Calculated properties

1. P$_2$Se$_5$ [No. 14]: MS2 mean atomic volume 29.4 Å3/atom [lab value: volume 26.97 Å³/atom (295 K, diffraction)]
2. beta-AgI: HSE06 mean atomic volume 36.3 Å3/atom [lab value: volume 34.03 Å³/atom (diffraction)]
3. Mn5Si3O12 [Ia-3d]: r²SCAN+rVV10 formation energy from the elements -2.48 eV per atom
4. WCeO$_4$Cl [No. 7]: BLYP mean atomic volume 17.1 Å3/atom [lab value: volume 15.78 Å³/atom (298 K, diffraction)]
5. Cu$_2$La [No. 191]: MS2 cell parameter a 4.273 Å, c 3.810 Å [lab value: a = 4.346, c = 3.807 Å (AlB2 type, X-ray powder diffraction)]
6. Cu$_3$YBa$_2$O$_7$ [No. 47]: BEEF-vdW shear modulus (isotropic average) 52.0 GPa, isotropic Young's modulus 133 GPa, Poisson coefficient ν in the isotropic approximation 0.282, elastic stiffness c11 201 GPa, elastic stiffness c12 108 GPa, elastic stiffness c13 54.5 GPa [lab value: shear modulus 38.9 GPa (207 K, bulk YBCO with microcracks), Young's modulus 182 GPa (orthorhombic, 300 K, self-flux grown, AFM force spectroscopy), Poisson's ratio 0.26 (nominal oxygen content)]
7. Li$_3$N [No. 191]: B3LYP calculated min. direct gap 2.92 eV
8. NiBaF$_4$ [No. 36]: r²SCANh calculated min. direct gap 5.24 eV
9. EuIrGe3 [I4mm]: r²SCAN0 shear modulus (isotropic average) 49.4 GPa, isotropic Young's modulus 128 GPa, Poisson coefficient ν in the isotropic approximation 0.295, elastic stiffness c11 182 GPa, elastic stiffness c12 47.9 GPa, elastic stiffness c13 74.1 GPa
10. C15 Cr$_2$Zr: revTPSS cell parameter a 7.075 Å [lab value: a = 7.207 Å (C15 Cu2Mg type, high-temperature phase)]
11. cubic CoSe$_2$ [No. 205]: r2SCAN formation energy from the elements -0.33 eV per atom [lab value: formation enthalpy -92.5 kJ/mol (298.15 K, from cell measurements at 343 to 431 K, electrochemical cell)]
12. Au$_2$LaGe$_2$ [No. 139]: PBE cell parameter a 4.499 Å, c 10.586 Å [lab value: a = 4.422, c = 10.45 Å (ThCr2Si2-type tetragonal, 300 K, powder XRD)]
13. pyrite-type NiSe$_2$: HSE06 cell parameter a 6.086 Å [lab value: a = 5.96 Å (pyrite)]
14. B1 BaO: HSEsol calculated min. direct gap 3.08 eV [lab value: smallest direct gap 3.98 eV (NaCl type, single crystal, 2 K, direct gap at X point)]
15. ilmenite-type TiCoO$_3$: PBE+U (remark: without LO-TO splitting) maximum zone-center phonon frequency (no LO-TO splitting) 667 cm^-1 [lab value: highest zone-centre phonon 693 cm⁻¹ (ilmenite, single crystal, 300 K, polarized Raman scattering)]
16. BiCu3S3 [P212121]: PBE highest Γ phonon frequency (with NAC) 328 cm^-1
17. pyrite FeS$_2$ [No. 205]: BLYP mean atomic volume 14.2 Å3/atom [lab value: volume 13.25 Å³/atom (diffraction)]
18. CuBa$_2$TeO$_6$ [No. 12]: LDA spin magnetic moment of Cu 0.49 μ_B
19. bixbyite La$_2$O$_3$: PBE mean atomic volume 18.6 Å3/atom [lab value: volume 18.62 Å³/atom (diffraction)]
20. D019 Al$_3$La: MS2 mean atomic volume 21.9 Å3/atom
21. gadolinium orthoferrite (GdFeO₃): r²SCAN0 formation energy from the elements -2.97 eV per atom [lab value: formation enthalpy -1370 kJ/mol (compiled experimental thermochemistry)]
22. body-centered cubic K: BEEF-vdW cell parameter a 5.313 Å [lab value: a = 5.344 Å (bcc, 298 K)]
23. ScF$_3$ [No. 221]: PBEsol (remark: of the electrons alone, at long wavelengths) refr. index 1.50, linear birefringence 0.000 [lab value: refractive index 1.401 (at 589 nm)]
24. O'3-NiNaO$_2$ [No. 12]: BLYP elastic stiffness c33 177 GPa, elastic stiffness c44 54.6 GPa, elastic stiffness c66 72.7 GPa
25. B1 NaBr: OFR2 elastic stiffness c33 53.3 GPa, elastic stiffness c44 11.0 GPa, elastic stiffness c66 11.0 GPa [lab value: C44 9.7 GPa (rock-salt, single crystal, 293 K)]
26. cubic BaZrO3 [Pm-3m]: HSEsol ε$_s$ 51.3 [lab value: static permittivity 39]
27. Cr3Si-type AlNb$_3$: PET-OMATPES (a learned potential that was trained on r²SCAN), at its own relaxed structure and not DFT's mean atomic volume 17.6 Å3/atom
28. cadmoindite (In$_2$CdS$_4$): HSE06+D3 (remark: of the electrons alone, at long wavelengths) refr. index 2.46, linear birefringence 0.000 [lab value: refractive index 2.55]
29. AlNaGe [No. 129]: rev-vdW-DF2 formation energy from the elements -0.22 eV per atom
30. hcp Os: optB88-vdW mean atomic volume 14.4 Å3/atom [lab value: volume 13.99 Å³/atom (diffraction)]
31. Ba$_4$NaSb$_3$O$_{12}$ [No. 229]: HSE06 cell parameter a 8.288 Å [lab value: a = 8.221 Å (cubic)]
32. rock-salt EuS [No. 225]: vdW-DF-cx elastic stiffness c33 165 GPa, elastic stiffness c44 28.7 GPa, elastic stiffness c66 28.7 GPa [lab value: C44 27.3 GPa (NaCl type, single crystal)]